{"formula": "magnesium telluride (MgTe)", "sg": "Fm3̄m, no. 225", "case": "at 3 GPa", "xc": "PBE", "calculated band gap [eV]": 0.48, "experimental value": "MgTe (F-43m) at ambient pressure: band gap = 3.5 eV (quoted in the Experimental column of Table 1)"}
{"formula": "Ga₄PAs₃", "sg": "Amm2, no. 38", "xc": "GW (G₀W₀@PBE)", "calculated band gap [eV]": 1.56, "experimental value": "Ga4PAs3 (alloy, F-43m): band gap = 1.72 eV (film, photoluminescence)"}
{"formula": "51R-silicon carbide", "sg": "R3m, no. 160", "case": "+1.5% biaxial strain in the (0001) plane, other dimensions held", "xc": "r2SCAN", "calculated band gap [eV]": 2.31, "experimental value": "unstrained SiC (4H, P63mc): band gap = 3.26 eV (below 5 K)"}
{"formula": "Sr₄Fe₄O₁₁", "sg": "Cmmm, no. 65", "xc": "rev-vdW-DF2+U", "calculated band gap [eV]": 0.00}